{"formula": "Ti6Ir7Al16", "sg": "Fm-3m", "case": "Hg substituting for Al (13-fold site), 1 in 16", "xc": "optB88-vdW", "remark": "doubtful: it includes the strain energy of another functional's geometry", "energy of substitution [eV]": 2.45}
{"formula": "intermetallic TiW2Mo4Al", "sg": "R-3m", "case": "neutral W on the Ti site (WTi), 32 atoms/cell", "xc": "DFT-HSE06", "density of states within about 0.4 eV of the Fermi energy [states/eV per atom]": 0.615}
{"formula": "intermetallic Y2RhPd(110)", "sg": "Fm-3m", "case": "slab thickness = 4.8 Å", "xc": "DFT-HSE06", "remark": "doubtful", "vacuum work function [eV]": 3.03}
{"formula": "Y4N2SSe2", "sg": "C2/m", "xc": "DFT-PBEsol", "enthalpy of formation [eV per atom]": -1.97}
{"formula": "B11 AgTi(101)", "case": "slab thickness = 5.4 Å", "xc": "DFT-HSE06", "remark": "doubtful", "density of states within about 0.2 eV of the Fermi energy [states/eV per atom]": 0.889}
{"formula": "titanium silicide Ti5Si", "sg": "Cmmm", "case": "(100) face, slab thickness = 3.9 Å", "xc": "HISS", "density of states within about 0.2 eV of the Fermi energy [states/eV per atom]": 0.623}
{"formula": "MgWPt2", "sg": "P4/mmm", "case": "neutral Pt-on-Mg antisite, 32-atom cell", "xc": "DFT-HSE06", "density of states within about 0.4 eV of the Fermi energy [states/eV per atom]": 0.365}
{"formula": "intermetallic VNiGa(110)", "sg": "I4mm", "case": "slab thickness = 3.8 Å", "xc": "DFT-HSE06", "density of states within about 0.2 eV of the Fermi energy [states/eV per atom]": 0.567}
{"formula": "intermetallic Zr3Ga3Al", "case": "(100)-cut slab, approximately 10 Å thick, indexed in the ordered unit cell, with Cd on the outermost Al sites", "xc": "DFT-HSE06", "vacuum work function [eV]": 3.88}
{"formula": "cesium chromium selenide Cs4CrSe4", "sg": "I-42m", "xc": "DFT-HSE06", "theoretical energy gap [eV]": 1.94}
{"formula": "yttrium gallium silicide Y2GaSi2", "sg": "P4/mbm", "case": "neutral Y vacancy (VY), 30 atoms/cell", "xc": "DFT-HSE06", "density of states within about 0.4 eV of the Fermi energy [states/eV per atom]": 0.322}
{"formula": "barium silver antimonide BaAg4Sb2", "sg": "P4_2/mnm", "case": "(100) face, slab thickness = 12.7 Å", "xc": "DFT-PBEsol", "density of states within about 0.2 eV of the Fermi energy [states/eV per atom]": 0.284}
{"formula": "intermetallic YV2Pd9", "sg": "P4/mmm", "case": "neutral vanadium on the Pd site (site 3 of 4), 24 atoms/cell", "xc": "DFT-PBEsol", "remark": "doubtful: the cell, or its vacuum, may be too small for this result", "average outward breathing displacement of the defect's nearest neighbours [Å]": -0.025}
{"formula": "intermetallic Ta2RuNiSn2", "sg": "I-42d", "case": "Os dopant on a Ru site (OsRu), 1 out of 4", "xc": "DFT-r2SCAN", "theoretical widest gap in the density of states around E_F [eV]": 0.403, "theoretical energy gap between occupied and unoccupied states [eV]": 0.403}
{"formula": "MnSn2 (manganese distannide)", "sg": "I4/mcm", "case": "Ru dopant on a Mn site (RuMn), 25% Ru doping", "xc": "optB88-vdW", "density of states within about 0.4 eV of the Fermi energy [states/eV per atom]": 0.599, "spin polarisation of the electronic states near the Fermi level [%]": -23.60, "total spin magnetic moment of the cell [Bohr magnetons]": 7.403, "highest spin magnetic moment among all atomic sites [Bohr magnetons]": 3.059}
{"formula": "Ag5Al6", "sg": "C2/m", "xc": "DFT-PBEsol", "remark": "without LO-TO splitting", "highest-frequency Γ mode without LO–TO splitting [1/cm]": 334}
{"formula": "Tl2Hg3Se4", "sg": "C2/c", "case": "Mg substituting for Tl, 1 in 8", "xc": "r²SCAN+D3(BJ)+SOC", "remark": "doubtful: it includes the strain energy of another functional's geometry", "energy of substitution [eV]": -0.37}
{"formula": "intermetallic YNb2Fe2", "sg": "I4/mmm", "case": "neutral Fe vacancy (VFe), 25-atom supercell, referenced to the pure elements", "xc": "DFT-PBEsol", "formation energy [eV]": 2.42}
{"formula": "intermetallic CoNi3", "sg": "R-3m", "xc": "EAM (force field)", "G_H [GPa]": 79.71, "isotropic Young's modulus in the Voigt–Reuss–Hill (VRH) scheme [GPa]": 208.4, "elastic modulus C11 [GPa]": 238.6, "elastic modulus C12 [GPa]": 151.0, "elastic modulus C44 [GPa]": 119.0, "ν (Hill average)": 0.307}
{"formula": "PuOBr", "sg": "P4/nmm", "xc": "DFT-PBEsol", "mean atomic volume [A^3/atom]": 20.0, "lab value": "volume 20.41 Å³/atom (diffraction)"}
{"formula": "intermetallic La3In2Ga2(010)", "sg": "C2/m", "case": "slab thickness = 10.4 Å", "xc": "DFT-r2SCAN", "density of states within about 0.2 eV of the Fermi energy [states/eV per atom]": 0.849}
{"formula": "intermetallic ZrTiAg8", "sg": "C2/m", "xc": "optB86b-vdW", "theoretical energy gap [eV]": 0.00}
{"formula": "GaIn3P2Sb2(11-20)", "sg": "R3m", "case": "slab thickness = 10.8 Å", "xc": "vdW-DF2", "theoretical energy gap [eV]": 0.64}
{"formula": "yttrium cobalt silicide Y5Co2Si", "sg": "Fmmm", "case": "Hf dopant on an Y site (HfY) (5-fold site), 1 out of 20", "xc": "DFT-HSE06", "density of states within about 0.4 eV of the Fermi energy [states/eV per atom]": 0.638}